[PBEsol] monoclinic Sr2AuZn (space group P2_1/m), biaxial ε∥ = +0.75%, (001) plane: average volume per atom = 29.4 Å³/atom
[MEAM (force field)] tetragonal CrFeNi6 (space group P4/mmm): average volume per atom = 11.2 Å³/atom
[PET-OMAD-S (machine-learned potential)] monoclinic LaInMgTeSe2 (space group Pm): average volume per atom = 31.7 Å³/atom
[PBEsol] orthorhombic VPd2Au (space group Cmcm) (remark: not the ground state): average volume per atom = 14.8 Å³/atom
[PBEsol] monoclinic NiAl2 (space group C2/m): average volume per atom = 13.4 Å³/atom
[PBEsol] orthorhombic PtNi3Si4 (space group Cmc2_1): average volume per atom = 12.6 Å³/atom
[r²SCAN] cubic In3S4 (space group Fd-3m): average volume per atom = 24.1 Å³/atom [measured: volume = 22.02 Å³/atom (diffraction)]
[PET-OMat-S (machine-learned potential)] tetragonal ZrTiCo2 (space group P4_2/mmc): average volume per atom = 14.8 Å³/atom
[MACE-MPA-0 (machine-learned potential)] hexagonal RhCu7 (space group P-6m2), at 5 GPa: average volume per atom = 13.1 Å³/atom
[r²SCAN] ScRhPtSn (space group I-4m2), +4.5% biaxial strain in the (110) plane: average volume per atom = 18.1 Å³/atom
[r²SCAN] orthorhombic Cd2GeSe4 (space group Aem2): average volume per atom = 27.3 Å³/atom
[HSE06] orthorhombic Cr4RuIr4 (space group Imm2): average volume per atom = 12.9 Å³/atom
[r²SCAN] orthorhombic MgCdS2 (space group Amm2): average volume per atom = 25.2 Å³/atom
[PBEsol] tetragonal CsRbPtCl4Br2 (space group I-4m2): average volume per atom = 29.6 Å³/atom
[HSE06] orthorhombic NaAcPb2S4 (space group Cccm): average volume per atom = 26.8 Å³/atom
[vdW-DF3-opt1] tetragonal Li3PSe4 (space group I-42m): average volume per atom = 22.5 Å³/atom
[r²SCAN] LaPdCuZn (space group R3m): average volume per atom = 20.0 Å³/atom
[PET-OMAD-S (machine-learned potential)] rhombohedral Pb4Zn3Se7 (space group R3m), at 1 GPa: average volume per atom = 23.3 Å³/atom
[MACE-MPA-0 (machine-learned potential)] monoclinic BaSrAs2O6 (space group Cm): average volume per atom = 16.1 Å³/atom
[SevenNet-l3i5 (machine-learned potential)] Sn6Ge7Pb3 (space group Pm): average volume per atom = 31.6 Å³/atom
[WC] tetragonal NaSbS2 (space group P4/mmm): average volume per atom = 21.1 Å³/atom [measured: NaSbS2 (P-1): volume = 23.95 Å³/atom (diffraction)]
[HSE06] Cs4MgAs2 (space group R-3m): average volume per atom = 49.3 Å³/atom
[PBEsol] monoclinic BaNa2GeSSe3 (space group Cm), biaxial ε∥ = +1%, (001) plane: average volume per atom = 26.2 Å³/atom
[WC] tetragonal BaHgAsF (space group P4/nmm), at 4.5 GPa: average volume per atom = 20.5 Å³/atom